First-principles data

tetragonal Fe5AlSi4 (space group P4/mmm), (105) face, no spin by r²SCAN → surface energy σ 2.32 J m-2
beta-dimolybdenum nitride by r²SCAN → E_form -0.32 eV per atom [measured: formation enthalpy = -81.89 kJ/mol (powder, 298 K, combustion calorimetry)]
orthorhombic CaV4O6 (space group Cmcm) by HSE06 → E_form -2.73 eV per atom
Ba2S3 (space group C2/m) by r2SCAN+rVV10 → D_calc 4.16 g/cc, ΔE vs. competing phases 119 meV/atom, cohesive energy 4.62 eV per atom [measured: Ba2S3 (I41md): density = 4.13 g/cm³ (single crystal, X-ray density, X-ray diffraction)]
orthorhombic Ba2AgO3 (space group Immm) by HSE06 → calculated E_g 1.25 eV
triclinic La5Mo4O16 (space group P1) by r2SCAN+U → shear modulus G 59 GPa, modulus of elasticity 155 GPa
trigonal TiTaTe4 (space group P-3m1) by PBEsol+DMFT at 600 K with a fixed double counting, paramagnetic → DMFT bandgap E_g in the PM phase 0.0 eV, DFT+DMFT mass enhancement factor 1.10, Sommerfeld constant per formula unit calculated within DMFT 10.2 mJ/(mol K²), maximum DMFT instantaneous local moment √⟨m_z²⟩ 1.54 μ_B, largest dynamically screened local magnetic moment along a single axis in the paramagnetic phase (DMFT) 0.10 μ_B
triclinic V4Mo2O13 (space group P1) by r2SCAN+U → bulk modulus B 69 GPa
monoclinic Sr2NdMn3O9 (space group C2/c) by r²SCAN (remark: 4f moments left out) → net spin moment 0.00 μ_B/atom
orthorhombic NbNiAs2 (space group Pnma) by r2SCAN+rVV10 → E_form -0.57 eV per atom
rhombohedral LuTaC2 (space group R-3m) by r²SCAN → shear modulus G 183 GPa, modulus of elasticity 434 GPa
tetragonal SrPt4Ge2 (space group P42/mnm) by r²SCAN → bulk modulus B 159 GPa
tetragonal MgInAlS4 (space group I-4) by r2SCAN+rVV10 → calculated E_g 3.02 eV
trigonal YHf2N3 (space group P-3m1), (10-11) face by r²SCAN → surface energy σ 1.99 J m-2
orthorhombic NdFeRu (space group Imma) by r2SCAN+DMFT at 600 K with a fixed double counting, paramagnetic (remark: 4f levels left out; 4f moments left out) → DMFT bandgap E_g in the PM phase 0.0 eV, maximum DMFT instantaneous local moment √⟨m_z²⟩ 2.41 μ_B, largest dynamically screened local magnetic moment along a single axis in the paramagnetic phase (DMFT) 1.86 μ_B
tetragonal LaPt2GaSi (space group P4/nmm), (100) face by r²SCAN → WF 3.94 eV